Calculated properties

Formula & Space group & System & Functional & Remark & Result & lab value \\
\hline
tetragonal Ga1 Na1 Te2 & #140 & - & PET-OMAD-S (machine-learned potential) & - & ΔE$_{f}$ -0.56 eV per atom & - \\
delafossite PdCoO$_{2}$ & R-3m, no. 166 & - & HSEsol+SOC & - & density of electronic states g(E) within roughly 0.2 eV on either side of the Fermi level 0.073 states/eV per atom & - \\
NiAgIn & F-43m, no. 216 & - & PET-OMat-S (machine-learned potential) & - & v$_{L}$ (polycrystal) 3.571 km s⁻¹; v$_{t}$ (polycrystal) 1.450 km s⁻¹; Debye temperature from elastic wave velocities 183.5 K & - \\
CaCoS$_{2}$O$_{8}$ & C2/m, no. 12 & - & DFT (r2SCAN) & - & magnetic moment 0.25 μB/atom & - \\
InScAl$_{2}$Sb$_{4}$ & I-4, no. 82 & - & PET-OMat-S (machine-learned potential) & - & c$_{44}$ 17.61 GPa; polycrystalline Poisson's ratio ν (Hill average) 0.349; v$_{L}$ (polycrystal) 3.775 km s⁻¹; v$_{t}$ (polycrystal) 1.815 km s⁻¹; Debye temperature from elastic wave velocities 188.8 K & - \\
GeBi4Te7 & P-3m1 & -3% biaxial strain in the (0001) plane & M06 & - & calculated direct band gap 1.936 eV & unstrained GeBi4Te7 (P-3m1): band gap = 0.21 eV (powder, temperature dependence of resistivity in the intrinsic region) \\
Au$_{3}$NbSe$_{2}$Te$_{2}$ & Cmm2, no. 35 & keeping the Ag$_{3}$NbSe$_{2}$Te$_{2}$ lattice & DFT (LDA) & - & calculated band gap E$_{g}$ 0.35 eV & - \\
NiPd3Ag & C2/c & - & DFT (PBEsol) & doubtful: it relaxed to a cell whose proportions differ from the given one's by over 8% & calculated band gap E$_{g}$ 0.00 eV & - \\
Li$_{4}$SSe & P4/mmm, no. 123 & - & PET-MAD-S 1.6 (machine-learned potential) & without LO-TO splitting & highest optical phonon frequency at Γ 479 cm-1 & - \\
InAl2N3 & I-4m2 & -0.5% biaxial strain in the (001) plane & hybrid DFT (HSE06) & - & calculated band gap E$_{g}$ 2.95 eV & - \\
Ga3BP4 & R3m & - & r2SCAN+D4 & - & directional harmonic mean hole mass ⟨1/m$_{h}$*⟩⁻¹ 0.240 m_0 & - \\
ZrHf$_{2}$S$_{2}$Se$_{4}$ & P-3m1, no. 164 & - & AK13 & - & calculated direct band gap 1.518 eV & - \\
NaKSe & P4/nmm, no. 129 & - & PET-OMat-S (machine-learned potential) & - & lowest ω$_{opt}$(Γ) (< 0 if imaginary) -73.01 cm-1 & - \\
CuRh3Al4 & Pmmm & - & TM & - & density of electronic states g(E) within roughly 0.2 eV on either side of the Fermi level 0.395 states/eV per atom & - \\
Sn$_{3}$Ge$_{2}$Si$_{7}$ & Cm, no. 8 & - & PET-OMat-S (machine-learned potential) & - & Debye temperature from elastic wave velocities 352.0 K & - \\
Hf$_{2}$TaIn & P4/mmm, no. 123 & - & hybrid DFT (HSE06) & - & cell volume per atom 21.0 Å³/atom & - \\